Calculated properties

According to r2SCAN, tetragonal LaVO4 has a mean atomic volume of 15.2 Å³ per atom. When LaVO4 (P21/c) is measured, the volume is 13.90 Å³/atom (293 K, diffraction).

According to r2SCAN, Ca1 Hf2 O5 (No. 9) has a mean atomic volume of 12.9 Å³ per atom.

According to r2SCAN+U, KCoSnO4 (P21/m) has a mean atomic volume of 14.1 Å³ per atom.

According to r2SCAN+U+rVV10, Cl6 Fe1 W1 (No. 9) has a mean atomic volume of 23.7 Å³ per atom.

At the PBE level, Au1 In2 Yb1 (No. 63) shows a mean atomic volume of 24.1 Å³ per atom. In the lab, it shows a volume of 23.16 Å³/atom (diffraction).

At the r2SCAN+rVV10 level, Au1 Cl1 I1 (No. 72) shows a mean atomic volume of 30.0 Å³ per atom.

According to r2SCAN+U, Fe6 Mn4 O13 (No. 217) has a mean atomic volume of 14.2 Å³ per atom.

At the r2SCAN+rVV10 level, Ge1 H3 Rb1 (No. 11) shows a mean atomic volume of 18.1 Å³ per atom.